Simulation summary

MnCoNi6 (space group #123), neutral Ni_Co, 32 atoms per supercell by PBEsol -> average DOS within approximately ±0.4 eV of the Fermi level 1.256 states/eV per atom, spin polarisation of the electronic states near the Fermi level -41.47 %, net magnetic moment of the simulation cell (spin only) 33.6 Bohr magnetons, largest on-site spin moment 3.230 Bohr magnetons
Si2CGe (space group #1) by rev-vdW-DF2 -> average DOS within approximately ±0.4 eV of the Fermi level 0.172 states/eV per atom
Ti4VCN4 (space group #160) by LDA -> average DOS within approximately ±0.4 eV of the Fermi level 0.465 states/eV per atom
WGeSi (space group #107), Al_Ge, 20% Al doping by AM05 (remark: doubtful: the average over energy may be far from the value at the Fermi level itself, and can even change the other way) -> average DOS within approximately ±0.4 eV of the Fermi level 0.224 states/eV per atom
Al3In (space group #139), Pb_In, substituted fraction x = 1/9 by LDA (remark: doubtful) -> average DOS within approximately ±0.4 eV of the Fermi level 0.392 states/eV per atom
NbSi3C4 (space group #156) by vdW-DF-C09 -> average DOS within approximately ±0.4 eV of the Fermi level 0.309 states/eV per atom
Ru6Ga5Al (space group #47) by PBE -> average DOS within approximately ±0.4 eV of the Fermi level 0.799 states/eV per atom
Hf2CS (space group #166) by MS2 (remark: doubtful) -> average DOS within approximately ±0.4 eV of the Fermi level 0.278 states/eV per atom
NaPt3B (space group #191), Se_B, 25% Se doping by rev-vdW-DF2 -> average DOS within approximately ±0.4 eV of the Fermi level 0.340 states/eV per atom
LiAgTa2Te6 (space group C2/m), neutral Te vacancy (next to 2 Ag, 3 Ta and 7 Te), 30-atom cell by PBE -> average DOS within approximately ±0.4 eV of the Fermi level 0.308 states/eV per atom
Y2CuGa8 (space group #65), Ge_Ga (site 2 of 3), substituted fraction x = 1/24 by r2SCAN -> average DOS within approximately ±0.4 eV of the Fermi level 0.333 states/eV per atom
diamond-cubic germanium (space group #227) by PBE -> average DOS within approximately ±0.4 eV of the Fermi level 0.048 states/eV per atom, isotropic shear modulus μ (Hill approximation) 44.31 GPa, VRH-averaged elastic modulus E 106.4 GPa, elastic constant C11 103.6 GPa, elastic constant C12 37.09 GPa, elastic constant C44 53.71 GPa [measured: shear modulus 55.3 GPa, Young's modulus 141 GPa (single crystal), C11 128.9 GPa (cubic, single crystal), C12 48 GPa (single crystal, 300 K), C44 67 GPa (cubic, single crystal, 298 K, adiabatic)]
Ti2InC (space group #194) by PBEsol -> average DOS within approximately ±0.4 eV of the Fermi level 0.363 states/eV per atom
Co3PtSi4 (space group #146) by LDA -> average DOS within approximately ±0.4 eV of the Fermi level 0.361 states/eV per atom
HfWN2 (space group #174) by PBE -> average DOS within approximately ±0.4 eV of the Fermi level 0.160 states/eV per atom
PtPdSi (space group #216) by TPSS (remark: doubtful) -> average DOS within approximately ±0.4 eV of the Fermi level 0.378 states/eV per atom